Simulation summary

Ge4S2SeTe (#6), (001) plane strained biaxially by +2% / rev-vdW-DF2 / volume per atom: 24 Å3/atom
cadmium zinc chloride (Cd2ZnCl6) (#164), +4.5% [11-20] uniaxial strain, lateral dimensions fixed / DFT-PBE / electron effective mass: 0.85 m_e
tungsten vanadium silicide (WVSi2) (#26), in the WTiSi2 lattice / DFT-PBEsol / density of states within about 0.2 eV of the Fermi energy: 0.726 states/eV per atom / spin polarization near the Fermi level: -3.20 % / highest spin magnetic moment among all atomic sites: 0.562 μ_B
CdHgSSe (#156), under uniaxial strain of +1.6% in the [0001] direction / DFT (LDA) / lowest zone-centre optic mode frequency (negative when imaginary): 28.64 1/cm
copper gallium scandium oxide (Cu2GaScO4) (#164) / DFT-PBEsol / lowest zone-centre optic mode frequency (negative when imaginary): 42.96 1/cm / average ε∞: 6.064
6H-ZnS (P63mc) / DFT (LDA) / volume per atom: 18 Å3/atom [measured: ZnS (10-layer polytype, P63mc): volume 19.76 Å³/atom (diffraction)]
K2SbNbO6 (Pm) / DFT (r2SCAN) / electron effective mass: 0.27 m_e
Sn2Ge2Se3Te (Pm), +0.8% uniaxial strain along [010] / rev-vdW-DF2 / electron effective mass: 0.20 m_e
CuCrO4, sheet / DFT-PBEsol / density of states within about 0.2 eV of the Fermi energy: 0.438 states/eV per atom / spin polarization near the Fermi level: 29.92 %
zinc-blende GaP / GW (G0W0 from PBE) / calculated smallest valence-to-conduction band gap at the same k-point: 2.724 eV [measured: smallest direct gap 2.8 eV (zincblende, 0 K)]
indium gallium aluminum arsenide (In2GaAlAs4) (#160), under uniaxial strain of -1.5% in the [0001] direction / GFN1-xTB (tight binding) / volume per atom: 24 Å3/atom
K2Si2O5 (I41/a), -1% biaxial strain in the (110) plane / PET-OMAD-S (machine-learned potential) / volume per atom: 16 Å3/atom [measured: unstrained K2Si2O5 (Cc): volume 15.15 Å³/atom (150 K, diffraction)]
C14 Laves phase NbFe2 (P63/mmc) / TPSS / density of states within about 0.4 eV of the Fermi energy: 1.292 states/eV per atom / spin polarization near the Fermi level: -4.05 % / highest spin magnetic moment among all atomic sites: 1.510 μ_B
In3AlNAs3 (P3m1) / DFT-PBEsol / volume per atom: 23 Å3/atom
lanthanum manganese iron oxide (La2MnFeO6) (#148), under uniaxial strain of +1% in the [0001] direction / DFT-PBEsol (remark: not the ground state) / density of states within about 0.2 eV of the Fermi energy: 0.302 states/eV per atom / spin polarization near the Fermi level: -99.91 % / highest spin magnetic moment among all atomic sites: 3.585 μ_B / strain energy: 0.709 meV/atom / longitudinal stress in uniaxial tension (+) or compression (−): 2.147 GPa
Si-III, (001) plane strained biaxially by +1% / DFT-PBE / mass per unit volume: 2.490 g cm⁻³ / ⟨dNN⟩: 2.340 angstrom / minimum first-shell distance around Si: 2.340 angstrom / maximum first-shell bond length around silicon: 2.415 angstrom / perpendicular strain ε⊥ along the (001) normal: -0.544 % [measured: Si (Si-III (gamma), cubic, Ia-3): density 2.559 g/cm³ (metastable, after pressure release)]
AlAs2Co2Cu2Ga (#6), +2.4% (100) biaxial strain, out-of-plane dimension fixed / DFT-PBE / density of states within about 0.2 eV of the Fermi energy: 0.436 states/eV per atom / strain energy: 12.34 meV/atom / average in-plane normal stress (+ tensile, − compressive): 5.492 GPa
titanium zirconium nitride (TiZr2N3) (#164) / optB88-vdW / ΔEf: -1.9 eV per atom
MgAl2HfO6 (P4/mmm) / r²SCAN+rVV10 (remark: doubtful) / direction-averaged hole mass mh (harmonic mean): 1.761 m_e
Al3As5Ga3Sb (#156) / SevenNet-l3i5 (machine-learned potential) / volume per atom: 25 Å3/atom
potassium scandium titanium oxide (KScTi2O6) (#25) / LAK / ΔEf: -3.3 eV per atom
InAl2BP4 (P3m1) / HSE06@PBE / calculated smallest valence-to-conduction band gap at the same k-point: 0.887 eV
Mg2HfSnO6 (R3) / DFT (r2SCAN) / electron effective mass: 0.43 m_e
AlBNAs (P3m1) / DFT (LDA) (remark: without LO-TO splitting) / highest optical phonon frequency at Γ: 1134 1/cm